Computed values

formula	space group	case	experiment	theory	remark	result
HfFeP	Pnma, no. 62	(100) facet, t_film = 15.5 Å	-	MS-PBEl	-	density of states within about 0.2 eV of the Fermi level 0.638 states/eV per atom
β-MoB2	R-3m	Ni substituting for Mo, 1 in 8	-	DFT (r2SCAN)	-	density of states within about 0.4 eV of the Fermi level 0.351 states/eV per atom
CrB-type YSi	-	Pt_Y, doped with 6.25% platinum	-	DFT (r2SCAN)	-	density of states within about 0.4 eV of the Fermi level 0.491 states/eV per atom
MgZn5S5Se	P3m1, no. 156	V_S⁰ (site 1 of 5), supercell size: 36 atoms, reference: pure elements	-	BEEF-vdW	doubtful: it includes the strain energy of another functional's geometry	defect formation energy 3.39 eV
chalcopyrite ZnGeAs2	I-42d, no. 122	-	volume = 22.40 Å³/atom (diffraction)	DFT-PBEsol	-	volume 22.4 Å³ per atom
PdNiTe	Pnma, no. 62	(010) facet, t_film = 9.4 Å	-	hybrid DFT (HSE06)	-	work function 4.86 eV
Hf2N2Se	Immm, no. 71	Bi_Se, 1 in every 5 substituted	-	r2SCAN+D3(BJ)	-	net spin moment of the cell 1 μB; largest spin moment on one atom 0.355 μB
Y2RhSn	P2_1/m, no. 11	(010) facet, t_film = 5.8 Å	-	optB88-vdW	-	density of states within about 0.2 eV of the Fermi level 0.673 states/eV per atom
Cu2ZrS3	C2/m, no. 12	-	-	DFT (r2SCAN)	-	energy of formation -1.05 eV per atom
Rb2PdI6	I4/m	neutral I-on-Pd antisite, 36-atom cell	-	DFT (r2SCAN)	-	mean outward shift of the defect site's first shell of neighbours 0.301 Å; largest shift of a host atom 0.478 Å
MgHf2C	P6_3/mmc, no. 194	Cd_Mg, 1 in every 8 substituted	-	LAK	-	density of states within about 0.4 eV of the Fermi level 0.525 states/eV per atom
TaCu	P4/nmm, no. 129	(100) facet, t_film = 11.1 Å	-	AM05	-	work function 3.79 eV
Zn5Se3Te2	R3m	neutral Te interstitial, 40-atom cell, from the pure elements	-	hybrid DFT (HSE06)	doubtful: it includes the strain energy of another functional's geometry	defect formation energy 3.11 eV
SnGeO4	I4_1md, no. 109	(100) facet, t_film = 9.8 Å	-	hybrid DFT (HSE06)	-	theoretical smallest direct gap 2.615 eV
RbZnP	P-6m2, no. 187	Te_P, 1 in every 12 substituted	-	PBEsol+D3(BJ)	doubtful: it includes the strain energy of another functional's geometry	substitution energy 0.39 eV
Sr4Ag	I4/m	(001) surface, 6.0 Å film	-	DFT (r2SCAN)	-	mean distance to the nearest neighbour 3.369 Å; distance between the film's outermost nuclei 4.028 Å; shortest distance between two atoms 2.946 Å
Ti3Ru4Zn	R-3m, no. 166	(11-20) facet, t_film = 4.3 Å	-	hybrid DFT (HSE06)	-	density of states within about 0.2 eV of the Fermi level 0.608 states/eV per atom
CuAl6	R-3, no. 148	-	-	WC	-	volume 15.5 Å³ per atom
Nb3WC4	R-3m, no. 166	-	-	DFT-PBEsol	-	density of states within about 0.2 eV of the Fermi level 0.362 states/eV per atom
Y3Sb2S	P-3m1, no. 164	(11-20) facet, t_film = 12.5 Å	-	DFT (r2SCAN)	-	density of states within about 0.2 eV of the Fermi level 0.337 states/eV per atom
Ba2Ag2SeTeF2	P4mm, no. 99	Bi_Se, 1 in every 4 substituted	-	DFT-PBEsol	-	substitution energy 2.10 eV
Sc4AsSe3	I4/mmm, no. 139	Sb_As, 1 in every 4 substituted	-	TM	doubtful: it includes the strain energy of another functional's geometry	substitution energy 1.25 eV
MoGeSi	P4/nmm	(101) surface, 12.4 Å film	-	vdW-DF3-opt2	doubtful: it includes the strain energy of another functional's geometry	surface energy 2.24 J/m²
Zr2MoSi6	C222, no. 21	-	-	HISS+SOC	-	density of states within about 0.2 eV of the Fermi level 0.193 states/eV per atom
theta-Al2O3	-	(001) facet, t_film = 10.9 Å	Al2O3 (amorphous): electron affinity = 3 eV	HSE06@PBE	-	electron affinity 3.19 eV
AuSbTe	C2/c	-	-	PET-OMAD-S (machine-learned potential)	doubtful: it relaxed to a cell whose proportions differ from the given one's by over 8%	bulk modulus 38 GPa
Ti2Ta5	I4/mmm, no. 139	-	-	DFT-PBEsol	-	density of states within about 0.2 eV of the Fermi level 1.632 states/eV per atom; shear modulus (Hill average) 52.58 GPa; Young's modulus (Hill average) 143.1 GPa; elastic constant C11 239.8 GPa; elastic constant C12 138.0 GPa; elastic constant C13 144.2 GPa
InAsS3	-	Si_As in a sheet, 1 in every 4 substituted	-	DFT (LDA)	doubtful: it includes the strain energy of another functional's geometry	substitution energy -0.42 eV
Pd3Bi2S2	I2_13, no. 199	W_Bi, 1 in every 8 substituted	-	r2SCAN+SOC	-	density of states within about 0.4 eV of the Fermi level 0.446 states/eV per atom
Ag3Cu3Pt	Cmcm, no. 63	-	-	DFT-PBEsol	-	volume 14.2 Å³ per atom
KInBr3	R3, no. 146	-	-	DFT-PBEsol	-	energy of formation -1.29 eV per atom
ScPt6Al	P4/mmm	Ag substituting for Pt (next to 4 Al and 8 Pt), 1 in 24	-	DFT-PBEsol	-	density of states within about 0.4 eV of the Fermi level 0.524 states/eV per atom